Calculated properties

tavorite-type Fe(SO4)(OH) (space group C2/c)
functional: PBEsol
largest atomic moment: 3.67 μB
magnetisation: 0.00 T
lead of parallel spins over the best other order: -182 meV per magnetic atom
expt.: Fe(SO4)(OH) (Pnma): ordered moment = 4.55 μB (for Fe, 4.2 K, neutron powder diffraction)

T-La2CuO4 (space group I4/mmm)
functional: r2SCAN
largest atomic moment: 0.50 μB
magnetisation: 0.00 T
expt.: La2CuO4 (Cmce): ordered moment = 0.5 μB (for Cu, approximate value)

RbFe(SeO3)2 (space group P6_3mc)
functional: r²SCAN+U
largest atomic moment: 4.04 μB
magnetisation: 0.00 T
lead of parallel spins over the best other order: -20 meV per magnetic atom

Ba2CoTaO6 (space group C2/c)
functional: r²SCAN+U
largest atomic moment: 3.00 μB
magnetisation: 0.00 T
lead of parallel spins over the best other order: -28 meV per magnetic atom

TiVF8 (space group P4/mmm)
functional: r²SCANh
largest atomic moment: 0.76 μB
magnetisation: 0.00 T
lead of parallel spins over the best other order: -27 meV per magnetic atom

Rb2MnBr5 (space group P4/mmm)
functional: r2SCAN
largest atomic moment: 3.78 μB
magnetisation: 0.00 T
lead of parallel spins over the best other order: -35 meV per magnetic atom

WCo7P2 (space group I4/mmm)
functional: r2SCAN
largest atomic moment: 1.11 μB
magnetisation: 0.19 T
size of the spin polarisation at Fermi level: 11 %
lead of parallel spins over the best other order: 14.9 meV per magnetic atom

orthorhombic LaFeO3 (space group Pnma)
functional: PBE
largest atomic moment: 3.56 μB
magnetisation: 0.00 T
lead of parallel spins over the best other order: -140 meV per magnetic atom
expt.: ordered moment = 4.6 μB (orthorhombic perovskite, for Fe), saturation magnetisation = 0.008294 T (weak ferromagnetism of canted antiferromagnet)

Li2V5F12 (space group C2/m)
functional: r²SCAN+rVV10
largest atomic moment: 2.27 μB

Rb2K3PuCl8 (space group C2/m)
functional: r²SCAN+rVV10
remark: the magnetic order is undecided
largest atomic moment: 4.71 μB
magnetisation: 0.12 T
lead of parallel spins over the best other order: 0.0 meV per magnetic atom

Ce2Pd6Zn11 (space group R-3m)
functional: PBE
largest atomic moment: 0.84 μB
magnetisation: 0.07 T
size of the spin polarisation at Fermi level: 49 %
lead of parallel spins over the best other order: 1 meV per magnetic atom

Rb2Gd3AsS4 (space group R3m)
functional: PBE
largest atomic moment: 6.89 μB
magnetisation: 0.00 T
lead of parallel spins over the best other order: -4 meV per magnetic atom